DFT results

Within HSE06 hybrid DFT, Ag₃Ti (P6₃/mmc) ((0001) biaxial strain, ε = +1%) is found to have a density of states within about 0.2 eV of the Fermi level of 0.434 states/eV per atom, a spin polarisation near the Fermi level of 11.24 % and a largest spin moment on one atom of 1.572 μB. SnAg₂H₆ (Fm3̄m) was studied in r2SCAN meta-GGA, where its density of states within about 0.2 eV of the Fermi level equals 0.041 states/eV per atom. Within DFT (PBEsol), Bi₂Cu₂Ba (P4/nmm) (remark: doubtful) is found to have a density of states within about 0.2 eV of the Fermi level of 0.367 states/eV per atom. Pd₃Co (P4/mmm) ((001) biaxial strain, ε = +1%) was studied in HSE06 hybrid DFT, where its density of states within about 0.2 eV of the Fermi level equals 0.347 states/eV per atom, its spin polarisation near the Fermi level equals -25.03 %, its largest spin moment on one atom equals 2.519 μB and its mean in-plane stress, positive in tension equals 1.454 GPa. Measurements on unstrained Pd3Co (alloy, Fm-3m) find an ordered moment of 2 μB (for Co, neutron diffuse scattering). ZrSiP₂ (Pm) was studied in DFT (PBEsol), where its density of states within about 0.2 eV of the Fermi level equals 0.032 states/eV per atom, its shear modulus (Hill average) equals 90.06 GPa, its Young's modulus (Hill average) equals 218.6 GPa, its Poisson's ratio (Hill average) equals 0.213, its longitudinal speed of sound in a polycrystal equals 7.335 km/s and its transverse speed of sound in a polycrystal equals 4.428 km/s. Pt₂ZrS₂Te₄ (P3m1) was studied in BEEF-vdW, where its density of states within about 0.2 eV of the Fermi level equals 0.395 states/eV per atom. Ni₂Sc₂Ge (Immm) ((010) biaxial strain, ε = +1%) was studied in DFT-LDA, where its density of states within about 0.2 eV of the Fermi level equals 0.698 states/eV per atom, its energy relative to the unstrained cell equals 2.139 meV/atom and its mean in-plane stress, positive in tension equals 2.351 GPa. Within vdW-DF3-opt2, MgSc₂Ba (Fm3̄m) is found to have a density of states within about 0.2 eV of the Fermi level of 2.178 states/eV per atom and a mean Fermi velocity of 1.583 10⁵ m/s. Within DFT (PBEsol), Ti2NbRh3 (P4/mmm) is found to have a density of states within about 0.2 eV of the Fermi level of 0.995 states/eV per atom, a shear modulus (Hill average) of 67.41 GPa, a Young's modulus (Hill average) of 183.6 GPa, an elastic constant C11 of 332.1 GPa, an elastic constant C12 of 125.3 GPa and an elastic constant C13 of 198.1 GPa. Within LAK, ZnNiPtTi (I4̄m2) (-2.25% uniaxial strain parallel to [100]) (remark: doubtful: the average over energy may be far from the value at the Fermi level itself, and can even change the other way) is found to have a density of states within about 0.2 eV of the Fermi level of 0.366 states/eV per atom. Within HSE12s, TiNbRu3Al (Amm2) is found to have a density of states within about 0.2 eV of the Fermi level of 0.119 states/eV per atom. ZrMoS2Te2 (P3m1) was studied in DFT-LDA, where its density of states within about 0.2 eV of the Fermi level equals 0.541 states/eV per atom. TaSi2 (Cmcm) (on the lattice of ZrSi2) was studied in HSE06 hybrid DFT, where its density of states within about 0.2 eV of the Fermi level equals 0.358 states/eV per atom. Cu₈Ir (I4/mmm) (-1.5% uniaxial strain parallel to [110]) was studied in HSE06 hybrid DFT, where its density of states within about 0.2 eV of the Fermi level equals 0.282 states/eV per atom, its energy relative to the unstrained cell equals 0.571 meV/atom and its uniaxial stress, positive in tension equals -0.922 GPa. InRh₂Ta₂ (I4/mmm) was studied in vdW-DF-cx, where its density of states within about 0.2 eV of the Fermi level equals 0.717 states/eV per atom. BaAuIn3 (I4mm) (+2% biaxial strain in the (110) plane) was studied in MS2, where its density of states within about 0.2 eV of the Fermi level equals 0.403 states/eV per atom. VSe2 (P63mc) (on the lattice of VS2) was studied in HSE06+D3(BJ), where its density of states within about 0.2 eV of the Fermi level equals 0.545 states/eV per atom. Within DFT (PBEsol), Zr4N3 (Cmmm) (on the lattice of Ti4N3) is found to have a density of states within about 0.2 eV of the Fermi level of 0.357 states/eV per atom. Within LAK, ordered Hf₀.₅Zr₀.₅GeAs (P4mm) (remark: doubtful) is found to have a density of states within about 0.2 eV of the Fermi level of 0.344 states/eV per atom. MoNbSi₄ (C2/m) (4.5 GPa) was studied in HSE06 hybrid DFT, where its density of states within about 0.2 eV of the Fermi level equals 0.222 states/eV per atom. Within r2SCAN meta-GGA, AlGaNAs (P222₁) ((010) biaxial strain, ε = +2%) (remark: doubtful: the average over energy may be far from the value at the Fermi level itself, and can even change the other way) is found to have a density of states within about 0.2 eV of the Fermi level of 0.123 states/eV per atom. Within optB88-vdW, CdPt₂Fe (P4/mmm) is found to have a density of states within about 0.2 eV of the Fermi level of 0.635 states/eV per atom, a mean Fermi velocity of 4.670 10⁵ m/s, a spin polarisation near the Fermi level of -52.85 % and a largest spin moment on one atom of 2.998 μB. L12 Ru₃Nb (uniaxial [001] strain of +2%, laterally clamped) was studied in r2SCAN meta-GGA, where its density of states within about 0.2 eV of the Fermi level equals 1.072 states/eV per atom, its mean Fermi velocity equals 4.964 10⁵ m/s, its energy relative to the unstrained cell equals 6.935 meV/atom and its uniaxial stress, positive in tension equals 7.593 GPa. Within rSCAN, HfIrCu2 (P4/mmm) is found to have a density of states within about 0.2 eV of the Fermi level of 0.710 states/eV per atom and a mean Fermi velocity of 3.647 10⁵ m/s.